Hf(H2PO4)(PO4)·2H2O (P21): calculated and measured properties

### Volume
| source | value | notes |
|---|---|---|
| r2SCAN+rVV10 | 11.1 Å³/atom | calculated |
| experiment | 11.38 Å³/atom | diffraction |